{"compound": "Cs2CaCd2S4", "space_group": "C2/m", "method": "PBEsol", "lowest Γ-point phonon frequency excluding acoustic modes (imaginary reported as negative) [1/cm]": 41.46, "mean high-frequency relative permittivity": 4.827, "directionally averaged long-wavelength refractive index": 2.197}
{"compound": "Mg2Cd3S3Te2", "space_group": "R3m", "system": "+0.8% uniaxial strain along [11-20]", "method": "r2SCAN", "mean atomic volume [Å³/atom]": 28.3}
{"compound": "Cs4Pt2S2TeSe", "space_group": "Cm", "system": "at 8 GPa", "method": "r2SCAN", "mean atomic volume [Å³/atom]": 27.1}
{"compound": "Sc4PAs3", "space_group": "Cmmm", "system": "-1.5% uniaxial strain along [010]", "method": "r2SCAN", "D(E) averaged from about 0.2 eV below to about 0.2 eV above EF [states/eV per atom]": 0.109, "E(ε) − E(0) [meV per atom]": 2.972, "σ_uniaxial (tensile > 0) [GPa]": -3.224}
{"compound": "Sr2PdSe", "space_group": "R-3m", "method": "GLLB-SC", "conduction-band effective mass [m0]": 0.27}
{"compound": "HfZrSn", "space_group": "I4mm", "method": "HSE06", "mean atomic volume [Å³/atom]": 22.0}
{"compound": "SnPb3F4Br4", "space_group": "Cm", "system": "-1.6% uniaxial strain along [010]", "method": "rVV10", "calculated smallest direct gap [eV]": 2.412}
{"compound": "AuAlO2", "space_group": "Pna21", "method": "AM05", "remark": "doubtful: it relaxed to a cell whose proportions differ from the given one's by over 8%", "conduction-band effective mass [m0]": 0.82}
{"compound": "Mg2Cd2SeS3", "space_group": "Pmm2", "method": "PBEsol", "remark": "doubtful", "mean high-frequency relative permittivity": 7.596, "directionally averaged long-wavelength refractive index": 2.756}
{"compound": "K2AgF3", "space_group": "Immm", "method": "HSE06", "calculated electronic band gap [eV]": 4.12}
{"compound": "CdZn3S4", "space_group": "R3m", "system": "at 6 GPa", "method": "PBEsol", "lowest Γ-point phonon frequency excluding acoustic modes (imaginary reported as negative) [1/cm]": 32.51, "mean high-frequency relative permittivity": 6.171, "directionally averaged long-wavelength refractive index": 2.484, "birefringence (ne − no)": 0.055}
{"compound": "Sr2CdSb2", "space_group": "Cmc21", "system": "-1% uniaxial strain along [001]", "method": "AM05", "calculated electronic band gap [eV]": 0.56}
{"compound": "TaCo2Ni", "space_group": "P4/mmm", "method": "LDA", "D(E) averaged from about 0.2 eV below to about 0.2 eV above EF [states/eV per atom]": 0.810, "⟨vF⟩ [10⁵ m/s]": 2.141, "spin polarization around the Fermi energy [%]": -34.20, "maximum local spin moment [Bohr magnetons]": 0.334}
{"compound": "MgHg2ZnSe4", "space_group": "R3m", "method": "SevenNet-0 (machine-learned potential)", "lowest Γ-point phonon frequency excluding acoustic modes (imaginary reported as negative) [1/cm]": 22.10}
{"compound": "Co2RhAl", "space_group": "P4/mmm", "method": "PBEsol", "magnetic moment [Bohr magnetons per atom]": 0.85}
{"compound": "KIrSe2", "space_group": "R-3m", "method": "r2SCAN+rVV10", "calculated smallest direct gap [eV]": 1.370}
{"compound": "Cd2SSe", "space_group": "I41/amd", "method": "sX-LDA", "calculated electronic band gap [eV]": 0.49}
{"compound": "AlB2-type HfB2", "system": "-1.5% uniaxial strain along [11-20]", "measured": "unstrained HfB2 (P6/mmm): volume = 9.90 Å³/atom (diffraction)", "method": "r2SCAN", "mean atomic volume [Å³/atom]": 9.8}
{"compound": "CaFe2Al3", "space_group": "P4/mmm", "method": "PBEsol+DMFT", "largest lasting magnetic moment of any d shell in the paramagnetic regime [Bohr magnetons]": 1.143, "maximum equal-time d-shell moment [Bohr magnetons]": 1.979, "quasiparticle mass enhancement 1/Z": 2.488}
{"compound": "Cd3Hg2S3Se2", "space_group": "R3m", "method": "Stillinger-Weber (force field)", "mean atomic volume [Å³/atom]": 26.1}
{"compound": "ZrNi2In", "space_group": "P63/mmc", "method": "SCAN", "mean atomic volume [Å³/atom]": 15.7}
{"compound": "Fe4BiAs", "space_group": "Imma", "method": "PBEsol", "B0 [GPa]": 82}
{"compound": "CdGeAsSb", "space_group": "Cc", "method": "r2SCAN", "lowest Γ-point phonon frequency excluding acoustic modes (imaginary reported as negative) [1/cm]": 40.67}
{"compound": "Nb2PdSi2", "space_group": "Immm", "method": "WC", "mean atomic volume [Å³/atom]": 15.1}
{"compound": "GaAlPAs", "space_group": "R3m", "system": "-3% uniaxial strain along [0001]", "method": "HSE06", "lowest Γ-point phonon frequency excluding acoustic modes (imaginary reported as negative) [1/cm]": 75.73}
{"compound": "Ir", "space_group": "I4/mmm", "measured": "Ir (Fm-3m): volume = 14.15 Å³/atom (diffraction)", "method": "LDA", "mean atomic volume [Å³/atom]": 14.2}
{"compound": "PbZn3S3Te", "space_group": "P3m1", "method": "r2SCAN+rVV10", "E_form [eV atom⁻¹]": -0.67}
{"compound": "V4MoAl", "space_group": "P4/mmm", "system": "at 4 GPa", "method": "r2SCAN", "lattice parameter a [Å]": 3.057, "c lattice constant [Å]": 8.744, "calculated density [g/cm3]": 6.641, "average nearest-neighbour interatomic distance [Å]": 2.572, "shortest Al–neighbor distance in the first coordination shell [Å]": 2.642, "first-shell Al bond distance (max.) [Å]": 3.057}
{"compound": "Zn2GeSiP4", "space_group": "I-4", "method": "PET-OMAD-S+D3(BJ) (machine-learned potential)", "mean atomic volume [Å³/atom]": 18.7}
{"compound": "VMoS4", "space_group": "Amm2", "system": "on the lattice of WMoS4", "method": "HSE06+D3(BJ)", "calculated electronic band gap [eV]": 0.00}
{"compound": "Hg2STe", "space_group": "P3m1", "method": "HSE06", "mean atomic volume [Å³/atom]": 30.6}
{"compound": "Na2Rh", "space_group": "Fm-3m", "system": "at 1 GPa", "method": "r2SCAN+SOC", "calculated electronic band gap [eV]": 0.00}